Crystal  Symmetry  Case  Theory  Remark  Result  lab value
SSe7W4  Pm, monoclinic  -0.5% biaxial strain in the (001) plane  PET-OMAD-S+D3(BJ) (machine-learned potential)  -  strain-induced change in total energy 0.810 meV per atom; half-trace of the in-plane stress tensor (compression negative) -1.381 GPa  -
CrTiNbN3  P-3m1  +2.4% uniaxial strain along [0001]  DFT (PBEsol)  -  magnetic moment per atom 0.4 μB/atom  -
cadmoselite (cadmium(II) selenide)  -  +1.5% biaxial strain in the (0001) plane  SevenNet-0+D3(BJ) (machine-learned potential)  -  volume 29 Å3/atom  unstrained CdSe (P63mc): volume 28.05 Å³/atom (diffraction)
AlN2P  R3m, rhombohedral  on the lattice of AlBN2  DFT (PBEsol)  -  density of states within about 0.2 eV of the Fermi energy 0.187 states/eV per atom; ⟨vF⟩ 3.559 10⁵ m/s  -
CrMn2Te3  C2/m, monoclinic  -  DFT (PBE)  -  density of states within about 0.4 eV of the Fermi energy 0.573 states/eV per atom; spin polarization near the Fermi level -42.08 %; highest spin magnetic moment among all atomic sites 3.693 μ_B  -
α-quartz-type carbon dioxide  -  -  DFT (PBE)  doubtful: it includes the strain energy of another functional's geometry  energy per atom referenced to the P6422 structure -141.5 meV per atom  -
GeO4Zr  P-4m2, tetragonal  -  DFT (r2SCAN)  -  electron effective mass m* 0.29 m_0  -
aluminum triiodide  -  atomically thin sheet  DFT (r2SCAN)  -  IP 6.5 eV  -
rhombohedral elemental antimony  -  -  DFT (PBEsol)  -  volume 30 Å3/atom  volume 29.99 Å³/atom (78 K, diffraction)
K2PtC2  P-3m1  -  GLLB-SC  -  electron effective mass m* 0.36 m_0  -
MoN2Ti  P63/mmc, hexagonal  +1% biaxial strain in the (0001) plane  DFT-LDA  -  density of states within about 0.2 eV of the Fermi energy 0.427 states/eV per atom; strain-induced change in total energy 4.137 meV per atom; half-trace of the in-plane stress tensor (compression negative) 6.926 GPa  -
GeNi4Si3  R3, rhombohedral  +2.4% biaxial strain in the (0001) plane, other dimensions held  rVV10  -  density of states within about 0.2 eV of the Fermi energy 0.381 states/eV per atom  -
N2TaW  P-6m2, hexagonal  -2.25% biaxial strain in the (10-10) plane  DFT (PBE)  -  theoretical bandgap 0.0 eV  -
CdHgSSe  Pmm2, orthorhombic  +2.4% biaxial strain in the (001) plane  DFT (r2SCAN)  -  volume 28 Å3/atom  -
Ga4Al4P7As  P3m1  +0.5% uniaxial strain along [0001]  DFT (PBEsol)  -  electron effective mass m* 0.31 m_0  -
NbO4Ru  Cmmm, orthorhombic  -  MACE-MPA-0 (machine-learned potential)  -  bulk modulus K 203 GPa  -